{"compound": "RbNa2SbSeS3", "space_group": "Cm, No. 8", "method": "evGW@r²SCAN", "calculated smallest direct gap [eV]": 4.715}
{"compound": "AgAlS2", "space_group": "P3m1, No. 156", "observed": "AgAlS2 (I-42d): band gap = 3.19 eV (single crystal, 300 K, thermoreflectance)", "method": "r2SCAN", "calculated smallest direct gap [eV]": 2.441}
{"compound": "InBN2", "space_group": "P-4m2", "system": "+3% uniaxial strain along [001]", "method": "DD-RSH-CAM", "calculated smallest direct gap [eV]": 1.588}
{"compound": "scheelite-type YVO4", "system": "under uniaxial strain of +2% in the [001] direction", "observed": "unstrained YVO4 (I41/amd): band gap = 3.8 eV", "method": "HSE06", "calculated smallest direct gap [eV]": 4.421}